Calculated properties

calcium scandium niobium oxide Ca2ScNbO6 (P4/mmm); B3LYP; theoretical direct band gap 3.098 eV
Y3Sc2GaN6 (P3m1); DFT-PBEsol (remark: doubtful: the gap is so narrow that the bands may be inverted); me* 0.24 m0
zirconium cadmium aluminum carbide Zr4CdAlC2 (P-6m2), -0.75% (0001) biaxial strain; PET-OMAD-S (machine-learned potential); average volume per atom 17.2 Å^3/atom
GeMoSi3Ti (C2); DFT-PBEsol; minimum first-shell distance around Ge 2.511 Å; largest Ge–ligand distance in the first coordination shell 2.788 Å
GeO8Si3 (C2/m), +2% biaxial strain in (100), no Poisson relaxation; DFT-PBEsol; me* 0.39 m0
S3SeSn2 (Ima2); HSE06@PBE; theoretical VBM–CBM gap 1.51 eV
quartz (O2Si) (P3221), +1% (0001) biaxial strain; DFT-r2SCAN (remark: doubtful: the differences between the cells may be largely numerical noise or rounding); me* 0.50 m0; vs measured: O2Si (amorphous): electron mass = 0.5 m_e (film, tunnelling effective mass, thermally grown thin oxide, Fowler-Nordheim tunnelling)
silver indium chloride AgInCl4 (C2/m), -0.75% (100) biaxial strain; DFT (LDA); theoretical direct band gap 1.652 eV
praseodymium nickel arsenide PrNiAs (P63/mmc); DFT-PBE; lattice constant a 4.135 Å; unit cell dimension c 16.35 Å
cubic Ge2In2O7, at a pressure of 6 GPa; PET-OMAD-S (machine-learned potential); average volume per atom 10.3 Å^3/atom; vs measured: Ge2In2O7 (C2/m) at ambient pressure: volume = 12.73 Å³/atom (300 K, diffraction)
Nb3VC2N2 (P3m1); DFT-PBEsol; DOS near EF (about ±0.2 eV) 0.576 states/eV per atom
SrZrO3 (Pnma), -3% uniaxial strain along [010], other dimensions held; PBE0@PBE; theoretical direct band gap 6.498 eV
GeO8Si2Ti (P-1), at a pressure of 4 GPa; DFT-r2SCAN; direction-averaged hole mass mh (harmonic mean) 1.452 m0
Nb-Ru-Co compound NbRuCo2 (Pmm2), ε = +1% along [100], all other strain components zero; DFT-PBEsol; avg. NN distance rNN 2.579 Å; minimum first-shell distance around Nb 2.541 Å; largest Nb–ligand distance in the first coordination shell 2.679 Å
tin silicide Sn7Si5 (P3m1), under uniaxial strain of -2.4% in the [11-20] direction; DFT-PBEsol; lattice constant a 4.257 Å; unit cell dimension c 21.54 Å; calculated density 4.858 g/cm^3; avg. NN distance rNN 2.579 Å; minimum first-shell distance around Sn 2.585 Å; largest Sn–ligand distance in the first coordination shell 2.785 Å
ClCsI2Sn (Pmmm); LAK (remark: doubtful: it includes the strain energy of another functional's geometry); formation energy from the elements -1.32 eV per atom
gallium aluminum antimonide GaAlSb2 (P3m1); RPBE; average volume per atom 30.9 Å^3/atom
titanium aluminum indium carbide Ti6AlInC2 (Pmma), -1.5% (100) biaxial strain; DFT-PBEsol; lattice constant a 5.953 Å; lattice parameter b 4.107 Å; unit cell dimension c 11.62 Å; calculated density 5.293 g/cm^3; avg. NN distance rNN 2.230 Å; minimum first-shell distance around Al 2.845 Å
barium bismuth oxide Ba2Bi2O5 (P21/c); DFT-r2SCAN; lattice constant a 7.415 Å; lattice parameter b 7.543 Å; unit cell dimension c 6.166 Å; calculated density 7.569 g/cm^3; avg. NN distance rNN 2.212 Å; ∠(a, c) of the conventional cell 100.6 °; vs measured: a = 7.341, b = 7.579, c = 6.072 Å (synchrotron X-ray and neutron powder diffraction, on the paper's own axes)
CuH2KO2 (C2); DFT-PBEsol; lattice constant a 7.234 Å; unit cell dimension c 3.973 Å; calculated density 2.748 g/cm^3; avg. NN distance rNN 1.401 Å; ∠(a, c) of the conventional cell 107.6 °
tantalum niobium oxide TaNbO5 (C2/m), ε = +2% along [010], all other strain components zero; PET-OMat-S (machine-learned potential); E(ε) − E(0) 10.88 meV/atom; uniaxial stress (tension positive) 11.88 GPa
α′-CoFe, at a pressure of 6 GPa; DFT (LDA); theoretical VBM–CBM gap 0.00 eV; vs measured: CoFe (phase not stated) at ambient pressure: band gap = 0 eV (metallic, no gap)
zinc aluminum selenide ZnAl2Se4 (I-4); PET-OMat-S (machine-learned potential) (remark: without LO-TO splitting); top zone-centre optical mode 360 1/cm
Al2BrSb (Cm); r2SCAN+D3(BJ)-ATM (remark: doubtful: it includes the strain energy of another functional's geometry); formation energy from the elements -0.24 eV per atom